Compound; Space group; System; Theory; Remark; Result; observed
ordered Mg0.5Zn0.5O; P-4m2; -; PBE+rVV10L; -; hole effective mass (harmonic mean over directions) 0.793 m0; -
AlSb; F-43m; +3% biaxial strain in the (001) plane; PBE+SOC; -; atomic volume 31.2 Å³/atom; unstrained AlSb (F-43m): volume 28.86 Å³/atom (diffraction)
Nb2MoN3; P-6m2; -; GGA-PBEsol; -; atomic volume 10.4 Å³/atom; -
BN; F-43m; at 4 GPa; GGA-PBEsol; -; atomic volume 5.8 Å³/atom; BN (F-43m) at ambient pressure: volume 5.91 Å³/atom (diffraction)
RbLuTe2; R-3m; -; PET-OMAD-S (machine-learned potential); -; bulk modulus B_0 28 GPa; -
ordered Ge0.5Si0.5C; P-6m2; -2% axial strain in the [1-100] direction; PET-OMat-S+D3(BJ) (machine-learned potential); -; atomic volume 13.8 Å³/atom; -
ZrWN; P3m1; -; WC; -; "density of states N(E) averaged over approximately E_F ± 0.2 eV 0.322 states/eV per atom; mean magnitude of the group velocity on the Fermi surface 6.232 10⁵ m/s"; -
NbWSi4; P4/mmm; -; GGA-PBEsol; -; intrinsic resistivity at 300 K 15.8 uOhm cm; -
TiMo3; P4/mmm; -; GGA-PBEsol; -; "density of states N(E) averaged over approximately E_F ± 0.2 eV 0.764 states/eV per atom; mean magnitude of the group velocity on the Fermi surface 5.685 10⁵ m/s; Voigt–Reuss–Hill shear modulus 80.33 GPa; Young's modulus E in the Hill approximation 216.5 GPa; single-crystal elastic constant C11 334.9 GPa; single-crystal elastic constant C12 217.1 GPa"; -
ZrAg; P4/nmm; on the lattice of TiAg; GGA-PBEsol; -; intrinsic resistivity at 300 K 13.9 uOhm cm; -
ordered Ta0.5Nb0.5Al3; Cmmm; -; PET-OMAD-S (machine-learned potential); -; bulk modulus B_0 121 GPa; -
antifluorite dirubidium selenide; Fm-3m; (001)-plane biaxial strain: +1.2%; GGA-PBEsol; -; bulk modulus B_0 14 GPa; -
tantalum monophosphide (TaP); P63/mmc; -; GGA-PBEsol; -; "density of states N(E) averaged over approximately E_F ± 0.2 eV 0.340 states/eV per atom; Drude ħω_p (rms average over x, y and z) 3.383 eV; intraband plasma frequency ω_p (E ∥ ab) 3.385 eV; intraband plasma energy for polarisation parallel to the c axis 3.380 eV; mean ρ_0 × λ over crystal directions 19.47 10⁻¹⁶ Ω m²; basal-plane ρλ 19.32 10⁻¹⁶ Ω m²"; -
rocksalt zinc monoxide; Fm-3m; -; GGA-PBEsol; -; "hole effective mass (harmonic mean over directions) 0.756 m0; Voigt–Reuss–Hill shear modulus 69.26 GPa; Young's modulus E in the Hill approximation 185.0 GPa; single-crystal elastic constant C11 257.5 GPa; single-crystal elastic constant C12 151.9 GPa"; "ZnO (P63mc): Young's modulus 123 GPa; ZnO (hexagonal, P63mc): shear modulus 45 GPa (293 K, polycrystal average from single-crystal data); ZnO (wurtzite, P63mc): hole mass 0.59 m_e (single value)"
ordered Zr0.25Hf0.75C; Pmmm; -; LDA (VWN); -; density of states N(E) averaged over approximately E_F ± 0.2 eV 0.147 states/eV per atom; -
ordered W0.5Mo0.5Ge2; P4/mmm; -; r²SCAN; -; "density of states N(E) averaged over approximately E_F ± 0.2 eV 0.194 states/eV per atom; Drude ħω_p (rms average over x, y and z) 2.439 eV; intraband plasma frequency ω_p (E ∥ ab) 2.227 eV; intraband plasma energy for polarisation parallel to the c axis 2.816 eV; mean ρ_0 × λ over crystal directions 47.70 10⁻¹⁶ Ω m²; basal-plane ρλ 57.08 10⁻¹⁶ Ω m²"; -
w-indium mononitride; -; (0001)-plane biaxial strain: -0.8%; GGA-PBEsol; -; atomic volume 15.4 Å³/atom; unstrained InN (P63mc): volume 15.39 Å³/atom (diffraction)
NiAs-type scandium monotelluride; -; -1.2% axial strain in the [0001] direction; MACE-MPA-0 (machine-learned potential); -; "elastic strain energy 0.526 meV per atom; longitudinal stress in uniaxial tension (+) or compression (−) -0.565 GPa"; -
AlInP2; P-4m2; -; GGA-PBE; -; atomic volume 23.4 Å³/atom; -
cadmium carbodiimide (CdCN2); R-3m; -; PBE0@PBE; -; calculated E_g 4.28 eV; -
CrB-type NbB; Cmcm; -0.5% uniaxial strain along [010]; SevenNet-0 (machine-learned potential); -; atomic volume 11.5 Å³/atom; unstrained NbB (Cmcm): volume 11.39 Å³/atom (diffraction)
B19 MoIr; Pmma; -; PW91+SOC; -; mean magnitude of the group velocity on the Fermi surface 5.393 10⁵ m/s; -
germanium(IV) oxide (GeO2); I41/amd; -; PET-OMAD-S (machine-learned potential); without LO-TO splitting; highest Γ-point phonon frequency 790 cm-1; GeO2 (rutile, P42/mnm): highest zone-centre phonon 870 cm⁻¹ (B2g Raman)
A-lanthanum sesquioxide; -; -; GGA-PBEsol; doubtful; hole effective mass (harmonic mean over directions) 1.879 m0; -